Computed values

r2SCAN meta-GGA run on tetragonal AlPO4 in I-4, tetragonal finished: volumetric mass density = 2.186 g cm⁻³, cell length a = 5.008 Å, c-axis lattice parameter = 7.386 Å, avg. NN distance at the Al site (4 neighbors) = 1.736 Å; vs lab value: a = 4.85, c = 6.6 Å (diffraction); AlPO4 (phase not stated): density = 2.59 g/cm³ (298 K, hexagonal)
r2SCAN meta-GGA run on Hf6C5N in P-3m1 finished: volumetric mass density = 12.88 g cm⁻³, average nearest-neighbor distance = 2.282 Å, cell length a = 3.267 Å, avg. NN distance at the Hf site (6 neighbors) = 2.309 Å
DFT (PBEsol) run on WNbC2 in P4/mmm finished: volumetric mass density = 11.78 g cm⁻³, average nearest-neighbor distance = 2.191 Å, cell length a = 3.110 Å, c-axis lattice parameter = 4.383 Å, avg. NN distance at the W site (6 neighbors) = 2.196 Å
DFT (PBEsol) run on monoclinic TaVO5 in Cm, monoclinic finished: volumetric mass density = 5.745 g cm⁻³, average nearest-neighbor distance = 1.791 Å, cell length a = 12.38 Å, b-axis lattice constant = 3.736 Å, c-axis lattice parameter = 3.899 Å, β (conventional cell) = 90.78 °
r2SCAN meta-GGA run on rhombohedral Zn2PBr in R-3m, rhombohedral finished: volumetric mass density = 5.221 g cm⁻³, average nearest-neighbor distance = 2.577 Å, cell length a = 3.760 Å, c-axis lattice parameter = 18.84 Å, avg. NN distance at the P site (6 neighbors) = 2.452 Å
DFT (PBEsol) run on monoclinic K2H2OS in Pm, monoclinic finished: volumetric mass density = 1.855 g cm⁻³, average nearest-neighbor distance = 1.671 Å, cell length a = 3.949 Å, b-axis lattice constant = 4.309 Å, c-axis lattice parameter = 6.839 Å, β (conventional cell) = 99.38 °
r2SCAN meta-GGA run on monoclinic Ga2Al2SnO8 in C2/m, monoclinic finished: volumetric mass density = 5.048 g cm⁻³, average nearest-neighbor distance = 1.839 Å, cell length a = 11.96 Å, b-axis lattice constant = 3.054 Å, c-axis lattice parameter = 9.467 Å, β (conventional cell) = 123.2 °
DFT-LDA run on bcc Ti finished: volumetric mass density = 5.030 g cm⁻³, average nearest-neighbor distance = 2.738 Å, cell length a = 3.162 Å, avg. NN distance at the Ti site (8 neighbors) = 2.738 Å; vs lab value: density = 4.4 g/cm³ (β, bcc, high-temperature phase), a = 3.307 Å (β (bcc), above 900 °C)
DFT (PBE) run on monoclinic Ta2Se5 in P2/m, monoclinic finished: volumetric mass density = 6.239 g cm⁻³, average nearest-neighbor distance = 2.517 Å, cell length a = 5.166 Å, b-axis lattice constant = 5.007 Å, c-axis lattice parameter = 8.204 Å, β (conventional cell) = 108.3 °
DFT (PBEsol) run on CsCl-type LiAg in Pm-3m, cubic finished: volumetric mass density = 6.397 g cm⁻³, average nearest-neighbor distance = 2.685 Å, cell length a = 3.100 Å, avg. NN distance at the Ag site (8 neighbors) = 2.685 Å; vs lab value: density = 5.99 g/cm³ (CsCl type), a = 3.174 Å (cubic)
DFT (PBEsol) run on orthorhombic Pb2ZrTiO6 in Pmm2, orthorhombic, initial structure: Pm finished: volumetric mass density = 7.937 g cm⁻³, average nearest-neighbor distance = 2.033 Å, cell length a = 4.007 Å, b-axis lattice constant = 7.933 Å, c-axis lattice parameter = 4.274 Å, shortest distance between lead and a neighbouring atom = 2.469 Å
rev-vdW-DF2 run on monoclinic Sn4Se5Te3 in Pm, monoclinic finished: volumetric mass density = 5.692 g cm⁻³, average nearest-neighbor distance = 2.777 Å, cell length a = 6.943 Å, b-axis lattice constant = 3.919 Å, c-axis lattice parameter = 13.47 Å, β (conventional cell) = 94.54 °
DFT (PBEsol) run on tetragonal In3P2Sb in I-4m2, tetragonal finished: volumetric mass density = 5.175 g cm⁻³, average nearest-neighbor distance = 2.609 Å, cell length a = 4.310 Å, c-axis lattice parameter = 18.24 Å, avg. NN distance at the P site (4 neighbors) = 2.577 Å
DFT (PBE) run on TaMo3 in P4/mmm finished: volumetric mass density = 11.92 g cm⁻³, average nearest-neighbor distance = 2.757 Å
DFT (PBEsol) run on ZnMn2Se4 in Fd-3m, -1.5% biaxial strain in the (001) plane finished: volumetric mass density = 5.772 g cm⁻³, average nearest-neighbor distance = 2.444 Å, shortest Mn–neighbor distance in the first coordination shell = 2.501 Å, distance from manganese to the furthest atom in its first coordination sphere = 2.539 Å, perpendicular strain ε_⊥ along the (001) normal = 2.044 %
r2SCAN meta-GGA run on tetragonal Pb3STe2 in I4/mmm, tetragonal finished: volumetric mass density = 7.788 g cm⁻³, average nearest-neighbor distance = 3.077 Å, cell length a = 4.514 Å, c-axis lattice parameter = 19.02 Å, avg. NN distance at the Pb site (6 neighbors) = 3.189 Å
DFT (PBE) run on monoclinic Ca2Mg4SbBi3 in Cm, monoclinic finished: volumetric mass density = 5.089 g cm⁻³, average nearest-neighbor distance = 2.994 Å, cell length a = 17.45 Å, b-axis lattice constant = 4.764 Å, c-axis lattice parameter = 8.245 Å, β (conventional cell) = 118.2 °
DFT (PBEsol) run on monoclinic MgCdZn2S4 in Cm, monoclinic finished: volumetric mass density = 3.840 g cm⁻³, average nearest-neighbor distance = 2.364 Å, cell length a = 14.46 Å, b-axis lattice constant = 3.914 Å, c-axis lattice parameter = 6.831 Å, β (conventional cell) = 117.7 °
DFT (PBE) run on trigonal TaSiGe2 in P3m1, trigonal finished: volumetric mass density = 6.313 g cm⁻³, average nearest-neighbor distance = 2.463 Å, cell length a = 3.912 Å, c-axis lattice parameter = 21.10 Å, avg. NN distance at the Ta site (4 neighbors) = 2.556 Å
DFT (PBE) run on monoclinic Zr4Si3Ge in P2/m, monoclinic finished: volumetric mass density = 5.822 g cm⁻³, average nearest-neighbor distance = 2.732 Å, cell length a = 5.009 Å, b-axis lattice constant = 3.965 Å, c-axis lattice parameter = 7.568 Å, β (conventional cell) = 98.06 °
r2SCAN meta-GGA run on pyrochlore Bi2Os2O7, -0.75% (001) biaxial strain finished: volumetric mass density = 10.91 g cm⁻³, average nearest-neighbor distance = 2.066 Å, shortest Os–neighbor distance in the first coordination shell = 1.998 Å, distance from osmium to the furthest atom in its first coordination sphere = 2.003 Å, perpendicular strain ε_⊥ along the (001) normal = 0.709 %
PBE+D3(BJ) run on TlInTe3 in R3m finished: volumetric mass density = 7.720 g cm⁻³, average nearest-neighbor distance = 2.996 Å, cell length a = 4.351 Å, c-axis lattice parameter = 27.63 Å, mean distance between the Te site and its first-shell neighbors = 3.062 Å
PBE+D3(BJ) run on rhombohedral TlInS3 in R3m, rhombohedral finished: volumetric mass density = 6.174 g cm⁻³, average nearest-neighbor distance = 2.612 Å, cell length a = 3.870 Å, c-axis lattice parameter = 25.84 Å, mean distance between the S site and its first-shell neighbors = 2.711 Å
r2SCAN meta-GGA run on MgZn4O5 in P3m1, P3m1 order with 10% unlike pairs finished: volumetric mass density = 5.119 g cm⁻³, average nearest-neighbor distance = 1.973 Å, cell length a = 3.249 Å, c-axis lattice parameter = 25.96 Å
DFT (PBE) run on Ag6SnGe in Pmm2 finished: volumetric mass density = 9.330 g cm⁻³, average nearest-neighbor distance = 2.926 Å, cell length a = 4.831 Å, b-axis lattice constant = 6.045 Å, c-axis lattice parameter = 5.111 Å, avg. NN distance at the Ag site (12 neighbors) = 2.977 Å
DFT (PBEsol) run on Al3AsSb2 in I-4m2 finished: volumetric mass density = 4.080 g cm⁻³, average nearest-neighbor distance = 2.581 Å, cell length a = 4.253 Å, c-axis lattice parameter = 17.97 Å, avg. NN distance at the Al site (4 neighbors) = 2.603 Å
DFT (PBEsol) run on tetragonal LaAgCoGe2 in I-4m2, tetragonal finished: volumetric mass density = 8.098 g cm⁻³, average nearest-neighbor distance = 2.643 Å, cell length a = 4.217 Å, c-axis lattice parameter = 10.40 Å, avg. NN distance at the Ag site (4 neighbors) = 2.494 Å
DFT (PBE) run on cubic BAs, -2.4% (001) biaxial strain finished: volumetric mass density = 5.279 g cm⁻³, average nearest-neighbor distance = 2.062 Å, shortest B–neighbor distance in the first coordination shell = 2.062 Å, distance from boron to the furthest atom in its first coordination sphere = 2.062 Å, perpendicular strain ε_⊥ along the (001) normal = 1.161 %; vs lab value: unstrained BAs (zincblende, F-43m): density = 5.22 g/cm³ (300 K)
DFT (PBEsol) run on NiCo2S4 in Fd-3m, -3% uniaxial strain along [001] finished: volumetric mass density = 5.263 g cm⁻³, average nearest-neighbor distance = 2.149 Å, shortest Co–neighbor distance in the first coordination shell = 2.199 Å, distance from cobalt to the furthest atom in its first coordination sphere = 2.219 Å, average transverse strain = 0.986 %
r2SCAN meta-GGA run on rhombohedral TiMo3 in R-3m, rhombohedral finished: volumetric mass density = 8.899 g cm⁻³, average nearest-neighbor distance = 2.711 Å, cell length a = 8.821 Å, c-axis lattice parameter = 2.789 Å, avg. NN distance at the Ti site (8 neighbors) = 2.730 Å
DFT-LDA run on orthorhombic Cs2PbCdBr6 in Pmm2, orthorhombic finished: volumetric mass density = 5.070 g cm⁻³, average nearest-neighbor distance = 2.940 Å, cell length a = 5.613 Å, b-axis lattice constant = 11.01 Å, c-axis lattice parameter = 5.643 Å, avg. NN distance at the Cd site (3 neighbors) = 2.650 Å
DFT (PBE) run on tetragonal Hg3S2Te in I-4m2, tetragonal finished: volumetric mass density = 7.323 g cm⁻³, average nearest-neighbor distance = 2.658 Å, cell length a = 4.409 Å, c-axis lattice parameter = 18.51 Å, avg. NN distance at the Hg site (4 neighbors) = 2.694 Å